Simulation summary

[PBE+D3+U] SnZnO₂ [P4mm] (remark: doubtful): effective mass of electrons = 0.52 mₑ
[GFN1-xTB (tight binding)] Ga5PAs4 [I-4]: minimum optical phonon frequency ω_min at the Γ point (imaginary modes negative) = 74.99 cm⁻¹
[DFT-PBE] NbP [I4₁md] (remark: without LO-TO splitting): maximum zone-center phonon frequency (no LO-TO splitting) = 382 cm⁻¹; vs measured: highest zone-centre phonon 391 cm⁻¹ (single crystal, Raman at room temperature)
[DFT-PBE] Fe2Co3Ag3 [P4mm], +1.2% uniaxial strain along [100]: V/N = 13.9 Å^3/atom
[r2SCAN+rVV10] GaInNAs [R3m]: mean density of states in a window of roughly ±0.2 eV centred on EF = 0.205 states/eV per atom, mean Fermi velocity ⟨vF⟩ = 9.555 10⁵ m/s
[DFT-PBEsol] CaC2-type BaO₂: ε(0) = 15.9; vs measured: static permittivity 10.7 (298 K, at 2 MHz)
[DFT-PBEsol] WC-type MoN [P-6m2], +3% biaxial strain in the (0001) plane, other dimensions held (remark: without LO-TO splitting): maximum zone-center phonon frequency (no LO-TO splitting) = 451 cm⁻¹
[DFT-PBE] Sr2ZnWO6 [P21/c], +0.75% biaxial strain in the (001) plane: computed bandgap = 3.08 eV
[DFT-PBEsol] HfNiGe₂ [Pmn2₁]: maximum distance from Hf to its first-shell neighbors = 3.132 Å
[rVV10] ScPbPBr2 [P-6m2]: V/N = 36.0 Å^3/atom
[PBE+D3(BJ)] WMoS₂Se₂ [P3m1], +2% (0001) biaxial strain: relative change in the (0001) interplanar spacing = -0.709 %
[DFT-PBEsol] TeMoS₆ [P4/mmm], at 4 GPa (remark: doubtful): mean density of states in a window of roughly ±0.2 eV centred on EF = 0.650 states/eV per atom